Calculated properties

PBE run on Ni3Ga4 in P4/mmm, tetragonal finished: mean atomic volume = 13.7 Å³ per atom [expt.: Ni3Ga4 (Ia-3d): volume = 13.27 Å³/atom (diffraction)]
r2SCAN+rVV10 run on Zr2InN in P6_3/mmc, hexagonal finished: mean atomic volume = 17.3 Å³ per atom
r2SCAN+rVV10 run on YBiO4 in C2/c finished: mean atomic volume = 12.9 Å³ per atom
r2SCAN run on Sc2Al12H in Cmmm, no spin finished: mean atomic volume = 15.7 Å³ per atom
r2SCAN+rVV10 run on LaCCl in C2/m, monoclinic finished: mean atomic volume = 23.1 Å³ per atom
r2SCAN run on PrAlSi in I4_1md, tetragonal finished: mean atomic volume = 22.1 Å³ per atom
PBE run on AuNbS2 in P-6m2, hexagonal finished: mean atomic volume = 19.0 Å³ per atom
rev-vdW-DF2 run on TlBaOBr in P21/m finished: mean atomic volume = 27.8 Å³ per atom
r2SCAN+rVV10 run on Pt2BiSb in P-6m2, hexagonal finished: mean atomic volume = 21.7 Å³ per atom
r2SCAN+rVV10 run on Hf4RuHg in P4/mmm finished: mean atomic volume = 19.7 Å³ per atom
PBE run on ThSi2 in P6/mmm finished: mean atomic volume = 20.5 Å³ per atom [expt.: volume = 20.38 Å³/atom (diffraction)]
LDA run on Cs4Li3F7 in P321, trigonal finished: mean atomic volume = 21.2 Å³ per atom
r2SCAN+rVV10 run on RaAuBi in I4_1md, tetragonal finished: mean atomic volume = 34.3 Å³ per atom
r2SCAN run on TiOs2Si2 in I4/mmm, tetragonal finished: mean atomic volume = 14.0 Å³ per atom
r2SCAN run on LiAlGeO4 in Imma, orthorhombic finished: mean atomic volume = 9.3 Å³ per atom [expt.: LiAlGeO4 (R-3): volume = 11.98 Å³/atom (diffraction)]
r2SCAN+rVV10 run on YAuSb in F-43m, cubic finished: mean atomic volume = 25.5 Å³ per atom
r2SCAN run on Y2Ru2SnC in Immm, orthorhombic finished: mean atomic volume = 20.2 Å³ per atom
r2SCAN run on V2Cu8Sb2H in P4/mmm finished: mean atomic volume = 12.6 Å³ per atom
r2SCAN+rVV10 run on Th2PaO5Te in P4/nmm, tetragonal finished: mean atomic volume = 17.0 Å³ per atom
r2SCAN run on ZrTa2WC4 in Cmmm, orthorhombic finished: mean atomic volume = 11.3 Å³ per atom
BEEF-vdW run on SmCu4Al8 in I4/mmm finished: mean atomic volume = 15.6 Å³ per atom
r2SCAN run on SrSiAs2 in I-42d, tetragonal finished: mean atomic volume = 25.5 Å³ per atom
r2SCAN run on ErPt2Si2 in I4/mmm, tetragonal finished: mean atomic volume = 16.9 Å³ per atom
r2SCAN run on CaAl12O19 in P63/mmc finished: mean atomic volume = 9.1 Å³ per atom